crystal & symmetry & case & experiment & functional & remark & result \\
\hline
CdI2-type I2Mg & - & - & - & r²SCAN+D3(BJ) & - & electron effective mass 0.49 electron masses \\
Mg3Zn2O5 & C2/m & (100) surface, 4.3 Å film & - & DFT (LDA) & - & electron affinity 4.07 eV \\
O4Sn3Zn & Pmm2, No. 25 & nanosheet, 3 layers thick & - & PBE+D3(BJ) & - & mean distance to the nearest neighbour 2.123 Å; height between the outermost atoms 11.88 Å; mean spacing of the layers 4.747 Å \\
C3MoNbW(010) surface & Amm2, No. 38 & 8.9 Å slab & - & DFT-PBE & - & density of states within about 0.2 eV of the Fermi level 0.558 states/eV per atom \\
CsMn2P2 & I4/mmm, No. 139 & - & ordered moment = 2.94 μB (for Mn, at 3.5 K, by neutron diffraction, on a powder) & DFT-PBEsol & - & density of states within about 0.4 eV of the Fermi level 0.695 states/eV per atom; spin polarisation near the Fermi level -62.35 %; largest spin moment on one atom 1.776 μB \\
SnSiO4 & C2221 & - & - & PBE0@PBE & - & computed smallest direct gap 5.529 eV \\
ordered Hf0.4Zr0.6N(100) surface & C2/m, No. 12 & 13.9 Å slab & - & DFT-PBEsol & - & density of states within about 0.2 eV of the Fermi level 0.327 states/eV per atom \\
CoCuV & I4mm, No. 107 & - & - & DFT-PBE & - & formation energy 0.00 eV per atom \\
BiSb5Se3Te6 & Cm, No. 8 & nanosheet, 1 monolayer & - & r²SCAN+rVV10 & - & ionization energy 5.18 eV \\
ordered Zr0.5Ti0.5C & R-3m, No. 166 & phosphorus-for-carbon substitution, 7.14% P substitution & - & DFT-PBE & - & lattice constant a 3.248 Å; lattice constant c 15.78 Å; mean distance from the doped site to its 6 nearest neighbours 2.432 Å; change in volume per atom 3.218 % \\
C5Ti8 & R-3m, No. 166 & neutral oxygen at an interstitial site, 26-atom cell, chemical potentials of the pure elements & - & SevenNet-l3i5 (machine-learned potential) & - & formation energy -4.69 eV \\
ordered Si0.5Ge0.25Sn0.25 & P-4m2, No. 115 & neutral silicon monovacancy, (001) biaxial strain ε = +2%, 32-atom cell, relative to the pure elements & - & optB86b-vdW & doubtful: it includes the strain energy of another functional's geometry & formation energy 1.59 eV \\
CGe3(11-20) surface & R3m, No. 160 & 7.2 Å slab & - & DFT-PBE & - & work function 4.26 eV \\
AgPb4 & Ccce, No. 68 & - & - & PBE+D3(BJ) & - & density of states within about 0.4 eV of the Fermi level 0.463 states/eV per atom; highest zone-centre vibration of the computed cell 130.1 cm⁻¹ \\
ordered K0.5Na0.5I & R-3m, No. 166 & chlorine-for-iodine substitution, 1 out of 14 & - & PET-OMat-S (machine-learned potential) & - & substitution energy -0.89 eV \\
NaCl-type AlAs & - & - & AlAs (zincblende, F-43m): density = 3.76 g/cm³ (calculated from lattice parameter) & DFT-r2SCAN & - & lattice constant a 5.259 Å; density 4.653 g/cm³; mean distance to the nearest neighbour 2.630 Å; shortest distance between two atoms 2.630 Å \\